First-principles data

Within GGA-PBEsol, NaYbS2 (R-3m, rhombohedral) (fixed NaYbSe2 cell) is found to have an εs of 18. YH3O3 (P63, hexagonal) was studied in GGA-PBEsol, where its εs equals 17. Within r²SCAN, 2H-AlP (uniaxially strained by +2% along [1-100]) is found to have an εs of 10. Experimentally, unstrained AlP (F-43m) has a static permittivity of 9.8 (compilation). InAlN2 (P3m1, trigonal) was studied in GGA-PBE (remark: doubtful), where its εs equals 11. GaAl3N4 (P-43m) (+2% biaxial strain in the (001) plane, other dimensions held) was studied in GGA-PBE, where its εs equals 10. Within GGA-PBEsol, MgZnO2 (P-4m2, tetragonal) is found to have an εs of 7. Within GGA-PBEsol, B6As (R-3m, rhombohedral) is found to have an εs of 8. ZrGeO4 (I-4m2) was studied in GGA-PBEsol, where its εs equals 13. GaAl2PAs2 (P3m1, trigonal) (-1% isotropic strain within the (0001) plane) was studied in GGA-PBEsol, where its εs equals 12. Within revPBE, hexagonal La2O3 (P-3m1, trigonal) (-3% isotropic strain within the (0001) plane) is found to have an εs of 29. As measured, unstrained La2O3 (P-3m1) has a static permittivity of 30 (approximate value). Within GGA-PBEsol, wurtzite BeO (P63mc) (+2% uniaxial strain along [11-20]) is found to have an εs of 7. Measurements on unstrained BeO (P63mc) find a static permittivity of 6.4 (298 K, at 10 GHz). defect chalcopyrite HgGa2Se4 (uniaxially strained by +1.5% along [001]) was studied in GGA-PBEsol (remark: doubtful), where its εs equals 13. Sr2SnPbO6 (I4/m) was studied in GGA-PBEsol (remark: doubtful), where its εs equals 29. Within GGA-PBE, AlN (at 3 GPa) is found to have an εs of 9. As measured, AlN (wurtzite, P63mc) at ambient pressure has a static permittivity of 9.14 (quoted from earlier experiment). GaAl3P4 (Cm) was studied in GGA-PBEsol, where its εs equals 11. Within GGA-PBEsol, MgB2TiO6 (R-3, rhombohedral) is found to have an εs of 15.